First-principles data

SevenNet-0 (machine-learned potential) predicts that cubic Mn (space group No. 225) has a bulk modulus B_0 of 253 GPa. In experiments on Mn (I-43m), the bulk modulus is 118 GPa (293 K).

PBEsol predicts that tetragonal Al2AgCo (space group No. 123) (uniaxial strain ε = +1% along [001]) has a frequency of the lowest Γ-point optical mode (negative values denote imaginary frequencies) of 87.97 cm-1.

PW91 predicts that orthorhombic Ta3NbO8 (space group No. 71) has a DOS within ~0.4 eV of E_F of 0.421 states/eV per atom.

r2SCAN gives tetragonal VTiO4 (space group No. 119) (I-4m2 before relaxation) a magnetization M of 0.17 μB/atom.

RPBE predicts that C15 HfNi2 (space group Fd-3m) has a cell volume per atom of 14.3 Å³/atom. Measurements on it find a volume of 13.72 Å³/atom (diffraction).

PBE gives hexagonal Nb4TaN5 (space group No. 187) (remark: doubtful: it includes the strain energy of another functional's geometry) a formation energy from the elements of -1.36 eV/atom.

PBE predicts that orthorhombic W2SeO9 (space group No. 65) has a formation energy from the elements of -1.42 eV/atom.

MACE-MPA-0 (machine-learned potential) gives tetragonal Mg3S2Se (space group No. 119) a formation energy from the elements of -1.36 eV/atom.

r2SCAN predicts that low cristobalite (SiO2) has a cell volume per atom of 14.4 Å³/atom. Experiment gives SiO2 (P41212) a volume of 14.27 Å³/atom (296 K, diffraction).

PBEsol gives monoclinic AlGaN2 (space group No. 8) (+2% biaxial strain parallel to (100), zero out-of-plane strain) an average distance from each atom to its closest neighbor of 1.929 Å, a shortest N nearest-neighbour distance of 1.907 Å and a d_max from N to its first coordination shell of 1.985 Å.

r2SCAN+rVV10 predicts that monoclinic SnSSe (space group No. 12) (uniaxial strain ε = +0.5% along [010]) (remark: doubtful: it includes the strain energy of another functional's geometry) has an E_strain of 0.496 meV/atom.

PBE gives tetragonal ZrHf2SiO8 (space group No. 115) a reciprocal of the direction-averaged inverse hole effective mass of 1.444 m_e.

PBEsol predicts that monoclinic PtMnFe2B4 (space group No. 6) has a magnetization M of 0.44 μB/atom.

LDA gives rhombohedral GdNa3Br6 (space group No. 146) a magnetization M of 0.70 μB/atom.

PBEsol predicts that trigonal GaInPAs (space group No. 156) (uniaxial strain ε = -3% along [0001]) has a cell volume per atom of 23.6 Å³/atom.

r2SCAN predicts that Sr2TaPbO6 (space group P4/mmm) (at 5 GPa) has a theoretical band gap of 0.00 eV.

GFN1-xTB (tight binding) gives Ga3AlAs3Sb (space group Cm) (+3.6% shear strain between [010] and [100]) an E_strain of 2.029 meV/atom and a shearing stress of 0.738 GPa.

r2SCAN predicts that tetragonal Ge2Zn3As2O2 (space group No. 139) has a cell volume per atom of 15.7 Å³/atom.

SCAN gives rhombohedral GaAl3H12 (space group No. 166) a theoretical band gap of 2.58 eV.

r2SCAN predicts that orthorhombic SnSrO3 (space group No. 74) has a formation energy from the elements of -2.48 eV/atom.

PBEsol predicts that orthorhombic NbHf2Sc (space group No. 25) has an a of 3.079 Å, a b-axis length of 4.928 Å, a c of 5.480 Å, a ρ of 9.882 g/cc, an average distance from each atom to its closest neighbor of 3.010 Å and a shortest Nb nearest-neighbour distance of 2.976 Å.

r2SCAN gives orthorhombic Cr3NiC4 (space group No. 47) a magnetization M of 0.66 μB/atom.

PBEsol predicts that CuPt-ordered Ga2PAs (fixed Al2PAs cell) has an average distance from each atom to its closest neighbor of 2.390 Å and an average nearest-neighbor distance at the 4-coordinate Ga site of 2.415 Å.

PBE gives monoclinic Cd2TeSe (space group No. 8) (uniaxial strain ε = -3% along [010]) a theoretical min. direct gap of 0.303 eV.

MACE-MPA-0 (machine-learned potential) gives rhombohedral InLa2ScO6 (space group No. 146) a bulk modulus B_0 of 99 GPa.

PBE gives CuPt-ordered GaInAs2 ((0001) biaxial strain, ε = +2.4%) a cell volume per atom of 27.9 Å³/atom.

HSE06@PBE predicts that trigonal ZnS (space group No. 156) has a theoretical band gap of 3.18 eV. Experiment gives ZnS (phase not stated) a band gap of 3.68 eV (300 K, direct).

MACE-MPA-0 (machine-learned potential) gives tetragonal InGe (space group No. 119) a cell volume per atom of 23.3 Å³/atom.

PBE+D3(BJ) gives In2Al3SbAs4 (space group Cm) a cell volume per atom of 26.1 Å³/atom.

PBEsol gives monoclinic Bi4PO4I (space group No. 12) ((001) biaxial strain, ε = +0.75%) a d_max from O to its first coordination shell of 2.424 Å and an out-of-plane strain normal to (001) of -0.567 %.

PET-OMat-S (machine-learned potential) gives α-quartz GeO2 (+2% biaxial strain parallel to (10-10), zero out-of-plane strain) an E_strain of 3.667 meV/atom and an average in-plane stress (σ_xx + σ_yy)/2 (tensile > 0) of 1.954 GPa.

PBE gives orthorhombic LiNa5S6 (space group No. 38) (at 0.5 gigapascals) (remark: without LO-TO splitting) a highest optical phonon frequency at Γ of 455 cm-1.